First-principles data

Task: estimate the DFT-r2SCAN result for YZrMn17 (P1).
Answer: largest sphere-integrated spin magnetic moment 3.77 Bohr magnetons

Task: estimate the r2SCAN+rVV10 result for SrEuBi4 (Amm2, #38).
Answer: largest sphere-integrated spin magnetic moment 6.86 Bohr magnetons

Task: estimate the r2SCAN+U result for LiNi2P3O10 (P2_1/m, #11).
Answer: largest sphere-integrated spin magnetic moment 1.74 Bohr magnetons, splitting between spin-up and spin-down bands averaged over the top 1 eV of filled states 0.015 eV and avg. spin splitting (CBM to CBM + 1 eV) 0.002 eV

Q: What does DFT-r2SCAN give for Ti5Co2Zn4 (Pbam)?
A: The largest sphere-integrated spin magnetic moment is 0.78 Bohr magnetons, the splitting between spin-up and spin-down bands averaged over the top 1 eV of filled states is 0.022 eV, the avg. spin splitting (CBM to CBM + 1 eV) is 0.017 eV, the maximal spin polarization P of the charge current is 16 % and the energy of the most stable non-altermagnetic spin configuration with respect to the most stable altermagnetic one is 1.7 meV per magnetic atom.

Task: estimate the DFT-r2SCAN result for CrPd2Ag (P4/mmm, #123).
Answer: largest sphere-integrated spin magnetic moment 3.65 Bohr magnetons

Task: estimate the DFT-r2SCAN result for Y2ZrZn3 (P-3m1, #164).
Answer: largest sphere-integrated spin magnetic moment 0.66 Bohr magnetons

Task: estimate the DFT-r2SCAN result for CoS2 (C2/m).
Answer: largest sphere-integrated spin magnetic moment 0.59 Bohr magnetons
In the lab, CoS2 (Pa-3) shows an ordered moment of 0.85 μB (for Co, neutron diffraction).

Task: estimate the r2SCAN+U result for Fe4(OH)12·H2O (P1, #1).
Answer: largest sphere-integrated spin magnetic moment 4.03 Bohr magnetons